DFT results

Task: estimate the PET-OMat-S+D3(BJ) (machine-learned potential) result for Zn2CdO3 in Cmc21 (+2% biaxial strain in the (001) plane) (remark: without LO-TO splitting).
Answer: highest-frequency Γ mode without LO–TO splitting 503 1/cm

Q: What does PET-MAD-S 1.6+D3(BJ) (machine-learned potential) give for the silver bismuth chloride AgBiCl<sub>4</sub> in No. 12 (remark: without LO-TO splitting)?
A: The highest-frequency Γ mode without LO–TO splitting is 245 1/cm.

Task: estimate the SevenNet-0 (machine-learned potential) result for TiV2NbO8 in Immm (remark: without LO-TO splitting).
Answer: highest-frequency Γ mode without LO–TO splitting 690 1/cm

Q: What does PET-OMat-S (machine-learned potential) give for the tin zinc sulfide SnZn<sub>4</sub>S<sub>5</sub> in No. 160 (remark: without LO-TO splitting)?
A: The highest-frequency Γ mode without LO–TO splitting is 343 1/cm.

Task: estimate the LAK result for BaHF in No. 216 (remark: without LO-TO splitting).
Answer: highest-frequency Γ mode without LO–TO splitting 758 1/cm

Task: estimate the PET-MAD-S 1.6 (machine-learned potential) result for CaSrBi intermetallic in No. 44 (remark: without LO-TO splitting).
Answer: highest-frequency Γ mode without LO–TO splitting 175 1/cm

Q: What does MACE-MPA-0 (machine-learned potential) give for TaWCN in R3m (remark: without LO-TO splitting)?
A: The highest-frequency Γ mode without LO–TO splitting is 496 1/cm.

Task: estimate the SevenNet-l3i5+D3(BJ) (machine-learned potential) result for the sodium lead oxide Na<sub>2</sub>PbO<sub>2</sub> in No. 19 (remark: without LO-TO splitting).
Answer: highest-frequency Γ mode without LO–TO splitting 528 1/cm

Task: estimate the r²SCAN result for CaCu2P2 in I4/mmm (remark: without LO-TO splitting).
Answer: highest-frequency Γ mode without LO–TO splitting 374 1/cm

Task: estimate the GGA-PBEsol result for Ga2PAs in R3m (on the lattice of In2PAs) (remark: without LO-TO splitting).
Answer: highest-frequency Γ mode without LO–TO splitting 267 1/cm

Task: estimate the r²SCAN result for a free-standing 2D crystal of magnesium bromide MgBr<sub>2</sub> (remark: without LO-TO splitting).
Answer: highest-frequency Γ mode without LO–TO splitting 338 1/cm

Task: estimate the SevenNet-0+D3(BJ) (machine-learned potential) result for the bismuth lanthanum oxide BiLaO<sub>3</sub> in No. 25 (remark: without LO-TO splitting).
Answer: highest-frequency Γ mode without LO–TO splitting 472 1/cm

Q: What does GFN1-xTB (tight binding) give for 2H-WSe<sub>2</sub> (under an applied pressure of 1.5 GPa) (remark: without LO-TO splitting)?
A: The highest-frequency Γ mode without LO–TO splitting is 314 1/cm.
Measurements on WSe2 (P63/mmc) at ambient pressure find a highest zone-centre phonon of 310 cm⁻¹ (resonant Raman scattering).

Q: What does optB88-vdW give for WS3 in Pm-3m (+4.5% biaxial strain in the (001) plane) (remark: without LO-TO splitting)?
A: The highest-frequency Γ mode without LO–TO splitting is 370 1/cm.

Q: What does PET-OMAD-S (machine-learned potential) give for SrCaAsI in No. 25 (remark: without LO-TO splitting)?
A: The highest-frequency Γ mode without LO–TO splitting is 242 1/cm.

Task: estimate the MACE-MPA-0 (machine-learned potential) result for the hafnium tantalum oxide Hf<sub>2</sub>Ta<sub>3</sub>O<sub>10</sub> in No. 12 (remark: without LO-TO splitting).
Answer: highest-frequency Γ mode without LO–TO splitting 611 1/cm

Q: What does GGA-PBEsol give for the aluminum copper indium oxide AlCu<sub>2</sub>InO<sub>4</sub> in No. 164 (biaxial ε<sub>∥</sub> = -1.6%, (0001) plane) (remark: without LO-TO splitting)?
A: The highest-frequency Γ mode without LO–TO splitting is 756 1/cm.

Task: estimate the GGA-PBE result for zinc blende CdSe (under an applied pressure of 8 GPa) (remark: without LO-TO splitting).
Answer: highest-frequency Γ mode without LO–TO splitting 195 1/cm
As measured, CdSe (zincblende, F-43m) at ambient pressure has a zone-centre TO phonon of 169 cm⁻¹ (300 K).

Q: What does GGA-PBEsol give for the scandium indium nitride ScInN<sub>2</sub> in No. 123 (remark: without LO-TO splitting)?
A: The highest-frequency Γ mode without LO–TO splitting is 507 1/cm.

Q: What does r²SCAN give for ZrAu<sub>2</sub> intermetallic in No. 139 (remark: without LO-TO splitting)?
A: The highest-frequency Γ mode without LO–TO splitting is 185 1/cm.

Q: What does SevenNet-0 (machine-learned potential) give for the tantalum indium oxide TaInO<sub>2</sub> in No. 187 (remark: without LO-TO splitting)?
A: The highest-frequency Γ mode without LO–TO splitting is 608 1/cm.

Task: estimate the GGA-PBEsol result for alpha-LiGaO<sub>2</sub> (under uniaxial strain of +1.2% in the [11-20] direction) (remark: without LO-TO splitting).
Answer: highest-frequency Γ mode without LO–TO splitting 562 1/cm

Task: estimate the r2SCAN+rVV10 result for AlB<sub>2</sub>N<sub>3</sub> in No. 42 (under an applied pressure of 1 GPa) (remark: without LO-TO splitting).
Answer: highest-frequency Γ mode without LO–TO splitting 1228 1/cm

Q: What does PET-OMAD-S (machine-learned potential) give for NbTiSi2 in Cmmm (remark: without LO-TO splitting)?
A: The highest-frequency Γ mode without LO–TO splitting is 388 1/cm.

Task: estimate the PET-OMat-S (machine-learned potential) result for hcp Ag in No. 194 (biaxial ε<sub>∥</sub> = +2.4%, (10-10) plane) (remark: without LO-TO splitting).
Answer: highest-frequency Γ mode without LO–TO splitting 139 1/cm

Task: estimate the GFN1-xTB (tight binding) result for ZrNb<sub>7</sub> intermetallic in No. 10 (remark: doubtful: it relaxed to a cell whose proportions differ from the given one's by over 8%; without LO-TO splitting).
Answer: highest-frequency Γ mode without LO–TO splitting 239 1/cm

Task: estimate the DFT-LDA result for GaAlAsSb in P3m1 (remark: without LO-TO splitting).
Answer: highest-frequency Γ mode without LO–TO splitting 329 1/cm

Q: What does PET-OMat-S (machine-learned potential) give for MgAg<sub>2</sub>La intermetallic in No. 225 (remark: without LO-TO splitting)?
A: The highest-frequency Γ mode without LO–TO splitting is 162 1/cm.

Q: What does SevenNet-l3i5 (machine-learned potential) give for ScInSi<sub>2</sub>O<sub>7</sub> in No. 5 (remark: without LO-TO splitting)?
A: The highest-frequency Γ mode without LO–TO splitting is 1102 1/cm.

Q: What does GGA-PBE give for the silver selenide AgSe in No. 216 (remark: without LO-TO splitting)?
A: The highest-frequency Γ mode without LO–TO splitting is 147 1/cm.

Task: estimate the TPSS result for wurtzite GaN in P63mc (remark: without LO-TO splitting).
Answer: highest-frequency Γ mode without LO–TO splitting 675 1/cm
In experiments on it, the highest zone-centre phonon is 692 cm⁻¹ (300 K, inelastic x-ray scattering).

Q: What does SCAN give for rock salt SrO in No. 225 (under an applied pressure of 20 GPa) (remark: without LO-TO splitting)?
A: The highest-frequency Γ mode without LO–TO splitting is 308 1/cm.
In experiments on SrO (Fm-3m) at ambient pressure, the highest zone-centre phonon is 224 cm⁻¹.